Simulation summary

* NbTaO5 [P4/nmm]: r2SCAN meta-GGA average volume per atom 14.1 A^3/atom
* SnMgSi2O6 [R3]: SevenNet-l3i5+D3(BJ) (machine-learned potential) average volume per atom 12.5 A^3/atom
* pyroxene CoSrGe2O6: GGA-PBEsol average volume per atom 12.4 A^3/atom
* AlPtCa [P-62m]: PET-OMat-S (machine-learned potential) average volume per atom 20.0 A^3/atom [experiment: AlPtCa (Pnma): volume = 19.82 Å³/atom (293 K, diffraction)]
* Cu2PdCo4Ni [P4/mmm]: EAM (force field) (remark: doubtful: it relaxed to a cell whose proportions differ from the given one's by over 8%) average volume per atom 11.8 A^3/atom
* Au3Pd3Sc [R-3]: r2SCAN meta-GGA average volume per atom 16.6 A^3/atom
* CdAg2GeTe3S [P1]: r2SCAN meta-GGA average volume per atom 29.7 A^3/atom
* K3BP2 [C2/c]: r2SCAN meta-GGA average volume per atom 29.0 A^3/atom [experiment: volume = 29.20 Å³/atom (diffraction)]
* Ni4SrP2 [P42/mnm]: r²SCAN+rVV10 average volume per atom 13.4 A^3/atom
* InAl5As6 [P31m]: GFN1-xTB (tight binding) average volume per atom 22.3 A^3/atom
* Sc2Co3In [P63/mmc]: HSE06 hybrid DFT (remark: doubtful: it relaxed to a cell whose proportions differ from the given one's by over 8%) average volume per atom 16.9 A^3/atom
* ZnAgAu2 [P4/mmm]: r²SCAN+D3(BJ) average volume per atom 16.2 A^3/atom
* barium hexafluorosilicate (BaSiF6) [Fm-3m]: HSE06 hybrid DFT average volume per atom 19.7 A^3/atom [experiment: BaSiF6 (R-3m): volume = 13.08 Å³/atom (diffraction)]
* IrSiTe [P21/c]: HSE06 hybrid DFT average volume per atom 19.1 A^3/atom
* Ga2In2Ba [I4/mmm]: GGA-PBEsol average volume per atom 25.1 A^3/atom
* In2AsSb [I-42d]: CAM-B3LYP average volume per atom 31.3 A^3/atom
* MnCo4Pd [P2/m]: SevenNet-l3i5 (machine-learned potential) average volume per atom 12.1 A^3/atom
* TaHfSSe3 [Pm]: rev-vdW-DF2 average volume per atom 22.5 A^3/atom
* NiRu3 [P-6m2]: SevenNet-0 (machine-learned potential) average volume per atom 12.9 A^3/atom
* In3Ag7 [C2/m]: r2SCAN meta-GGA average volume per atom 18.7 A^3/atom
* Co2Fe3Mn2 [C2/m]: MEAM (force field) average volume per atom 11.7 A^3/atom
* Nb2Ta3Se4 [Cm]: GGA-PBEsol average volume per atom 18.2 A^3/atom
* MoTiS4 [Cm]: rev-vdW-DF2 average volume per atom 18.1 A^3/atom
* Zr2Sn3Se10 [C2/m]: HSE06+D3 average volume per atom 26.5 A^3/atom
* PdTa [P4/nmm]: GGA-PBEsol average volume per atom 16.1 A^3/atom
* AgGeSiP3 [P1]: PET-OMAD-S (machine-learned potential) average volume per atom 19.8 A^3/atom
* Cd3SSeTe [Imm2]: GGA-PBEsol average volume per atom 28.9 A^3/atom
* ZnMoZrHf [P4mm]: r2SCAN meta-GGA average volume per atom 18.4 A^3/atom
* Li2H8AsPC2O6 [P21]: rVV10 average volume per atom 10.3 A^3/atom
* AlCs2HF4 [P4/mmm]: HSE06 hybrid DFT average volume per atom 21.0 A^3/atom
* Zn2Cd2S3Se [P3m1]: MACE-MPA-0 (machine-learned potential) average volume per atom 24.1 A^3/atom
* MgCd3Te3Se [R3m]: MACE-MPA-0+D3(BJ) (machine-learned potential) average volume per atom 32.9 A^3/atom